We ran r2SCAN on DyCd<sub>2</sub> (space group P6/mmm, #191) (remark: 4f levels left out) and found that its calculated band gap is 0.00 eV.

When SrLa2Te4 (space group I-42d) is calculated with G0W0 with spin-orbit coupling, the calculated band gap is 2.03 eV.

When GaSiO<sub>3</sub> (space group C2/c, #15) is calculated with HSE06, the calculated band gap is 4.23 eV.

When ZrFeP (space group Pnma, #62) is calculated with PBEsol, the calculated band gap is 0.00 eV.

We ran HSE06 on Cd3V2O8 (space group Pmc21) and found that its calculated band gap is 4.28 eV.

We ran r2SCAN on Fe3SnGe2 (space group P6/mmm) and found that its calculated band gap is 0.00 eV.

We ran HSE06 on CdGa<sub>4</sub>As<sub>4</sub>S (space group R3m, #160) and found that its calculated band gap is 1.33 eV.

We ran HSE06 on Mn<sub>2</sub>AlCr<sub>3</sub>Se<sub>8</sub> (space group R-3m, #166) and found that its calculated band gap is 1.15 eV.

When LiCu<sub>15</sub>Ga<sub>16</sub>Te<sub>16</sub>S<sub>16</sub> (space group P1, #1) is calculated with r2SCANh, the calculated band gap is 1.67 eV.

When Ga<sub>2</sub>Se<sub>5</sub> (space group C2/m, #12) is calculated with DD-RSH-CAM with spin-orbit coupling, the calculated band gap is 2.04 eV.

When GaNbO<sub>4</sub> (space group C2/m, #12) is calculated with HSE06, the calculated band gap is 5.22 eV.

When MgB2C2 (space group I4/mcm) is calculated with HSE06, the calculated band gap is 1.51 eV.

We ran GW (G₀W₀@HSE06) on B1 CaPo (start: HSE06) and found that its calculated band gap is 2.90 eV.

When BaNb2O6 (space group C2221) is calculated with HSE06, the calculated band gap is 4.60 eV. In experiments on it, the band gap is 3.77 eV (powder, diffuse reflectance).

We ran HSE06 on C<sub>6</sub>N<sub>4</sub> (space group P2<sub>1</sub>/c, #14) and found that its calculated band gap is 3.00 eV.

When InSbSe (space group Pnma, #62) is calculated with HSEsol, the calculated band gap is 1.14 eV.